## Li2PdH4 [I4/mmm], ε_biax = -3% in the (001) plane
MACE-MPA-0 (machine-learned potential) results
E_strain: 4.818 meV per atom
average in-plane stress (tensile positive): -2.720 GPa

## Sr2ZrNbO6 [P4/mmm], started as P4/mmm
r2SCAN results
heat of formation: -3.35 eV atom⁻¹

## SnSiO4 [P2_1]
rigid-ion Morse (force field) results
remark: doubtful: it relaxed to a cell whose proportions differ from the given one's by over 8%
lowest zone-centre optic mode frequency (negative when imaginary): 104.3 1/cm

## TiTaNbAl9 [Fmm2]
SevenNet-0 (machine-learned potential) results
remark: without LO-TO splitting
top zone-centre optical mode: 330 1/cm

## TaNbC2 [R-3m]
PET-OMAD-S (machine-learned potential) results
cell volume per atom: 11.0 Å³/atom

## L12 Ag3In
rev-vdW-DF2 results
remark: without LO-TO splitting
top zone-centre optical mode: 150 1/cm

## CoAgCu3 [I4mm], +1.6% biaxial strain in the (001) plane
PBEsol results
cell parameter a: 2.650 Å
c lattice constant: 17.59 Å
density: 9.608 g cm⁻³
mean nearest-neighbour distance: 2.512 Å
minimum first-shell distance around Ag: 2.650 Å
maximum distance from Ag to its first-shell neighbors: 2.715 Å

## CuAu-type copper indium diselenide
PET-OMat-S (machine-learned potential) results
cell volume per atom: 25.4 Å³/atom
experiment: CuInSe2 (I-42d): volume 24.29 Å³/atom (diffraction)